Simulation summary

| formula | symmetry | functional | remark | net magnetic moment μ [μB/atom] | experimental value |
|---|---|---|---|---|---|
| Ag2CuFeO4 | P2/m | r²SCAN+U | - | 0.00 | - |
| Ca3MnO4 | C2/m | r²SCAN+U | - | 0.00 | - |
| Cd5Te4S | I-4 | r²SCAN | - | 0.00 | - |
| Ga2ZrO5 | Pnma | r²SCAN | - | 0.00 | - |
| Ag2ZnIn2S5 | Cm | r²SCAN+rVV10 | - | 0.00 | - |
| NiCu2Zn | P4/mmm | r²SCAN | - | 0.00 | - |
| GaGeSb | P-3m1 | r²SCAN+rVV10 | - | 0.00 | - |
| MgAl2Si2 | P-3m1 | r²SCAN | - | 0.00 | - |
| CoIn2Ga6 | Fm-3m | r²SCAN | - | 0.00 | - |
| Rb2WO4 | C2/m | HSE | - | 0.00 | - |
| Tm6Ni2Pb | Immm | r²SCAN | 4f moments left out | 0.00 | - |
| Zr3TlO | Cmcm | r²SCAN | - | 0.00 | - |
| stannite-type Ag2ZnGeS4 | - | r²SCAN+rVV10 | - | 0.00 | - |
| CuIn5S8 | F-43m | HSEsol | - | 0.00 | - |
| Na4Cu3GaO8 | P2/m | r²SCAN+U | - | 0.00 | - |
| Rh5Cu | P-3m1 | vdW-DF-cx | - | 0.00 | - |
| RbLiMoO4 | Cc | r²SCAN+rVV10 | - | 0.00 | - |
| Sr3Fe3TaSi2O14 | P321 | HSE | the magnetic order is undecided | 0.22 | - |
| ZrMo7 | P4/mmm | GGA-PBEsol | - | 0.00 | - |
| Dion–Jacobson layered perovskite RbCa2Nb3O10 | - | r²SCAN | - | 0.00 | - |
| Cd3ZnS4 | I-42m | r²SCAN | - | 0.00 | - |
| cubic perovskite CaSnO3 | - | r²SCAN | - | 0.00 | - |
| Cu3InTe4 | P3m1 | r²SCAN | - | 0.00 | - |
| L10 FePt | - | r²SCAN | - | 1.78 | net moment = 1.7 μB/atom |